formula, symmetry, case, measured, method, atomic volume [Å³/atom]
NbPSe, Immm, -, volume 17.15 Å³/atom (diffraction), optB86b-vdW, 17.6
Ta₃Ga, "P4/mmm, tetragonal", -, -, HISS, 17.0
Pd5PtSn2, I4/mmm, -, -, SevenNet-0 (machine-learned potential), 16.6
NiPt₃Al₈, "Pm-3m, cubic", -, -, HISS, 16.5
TaWRu₄Pt₂, "I4/mmm, tetragonal", -, -, r²SCAN+rVV10, 14.4
cubic indium nitride, -, +2.4% biaxial strain in the (001) plane, unstrained InN (P63mc): volume 15.39 Å³/atom (diffraction), PET-OMAD-S+D3(BJ) (machine-learned potential), 15.4
SnSiGe2, Pmm2, -0.8% uniaxial strain along [100], -, PET-OMat-S (machine-learned potential), 25.8
YHOSe, P21/m, -3% biaxial strain in the (001) plane, -, OFR2, 15.8
CuAt, "F-43m, cubic", -, -, HSE06, 31.4
KNa2POS3, Cm, +4.5% biaxial strain in the (001) plane, -, MACE-MPA-0 (machine-learned potential), 22.9
MgSc2Co2, Immm, at 1.5 GPa, -, LDA, 15.4
GaSc₄N₅, "I-4, tetragonal", -, -, optPBE-vdW, 14.1
Mg₃ZnO₄, "P4/mmm, tetragonal", -4.5% uniaxial strain along [100], -, r²SCAN, 9.1
Sr2MnO2Cl2, I4/mmm, -0.8% uniaxial strain along [001], -, HSE06, 18.7
RbLiGeF₆, "P312, trigonal", -, -, r²SCAN+D3(BJ), 15.3
W₂MoS₆, "Cm, monoclinic", -1.2% biaxial strain in the (001) plane, -, HSE06+D3(BJ), 16.3
Ta2Nb3N5, P-6m2, -, -, mBEEF, 10.6
LiAgSO₄, "I-4, tetragonal", -, -, r²SCAN, 13.8
Ni2Cu, P-3m1, -, -, r²SCAN, 10.8
CoAuSn₄, "P4/mmm, tetragonal", -, -, PBEsol, 21.8
ZrCu₂Ni₂Ga, "Imm2, orthorhombic", -1% biaxial strain in the (001) plane, -, PBEsol, 12.9
YPtAl, "P-62m, hexagonal", -, -, HSEsol, 19.2
MnPbAl₂, "I4/mmm, tetragonal", -, -, LDA, 17.2
BaCu₂S₂, "P-3m1, trigonal", -, BaCu2S2 (Pnma): volume 19.51 Å³/atom (diffraction), PBEsol+D3, 18.8